According to r²SCAN, CuVO3 (space group C2/c, monoclinic) has an optical permittivity ε_opt of 11.07.
According to PBEsol+U, FeTi2O5 (space group Cmcm) has an optical permittivity ε_opt of 6.19, a minimum optical phonon frequency at q = 0 of 94 cm^-1 and a highest zone-centre vibrational frequency including the LO shift of 830 cm^-1.
According to r²SCAN, silver thiophosphate (space group Pmn21, orthorhombic) has an optical permittivity ε_opt of 6.43, a minimum optical phonon frequency at q = 0 of 24 cm^-1 and a highest zone-centre vibrational frequency including the LO shift of 539 cm^-1.
According to r²SCAN, AlPO4 (space group P21) has an optical permittivity ε_opt of 2.09, a minimum optical phonon frequency at q = 0 of 45 cm^-1 and a highest zone-centre vibrational frequency including the LO shift of 1282 cm^-1. Experimentally, AlPO4 (P3221) has an electronic permittivity of 2.35 (along c, optical value quoted from Weber's handbook).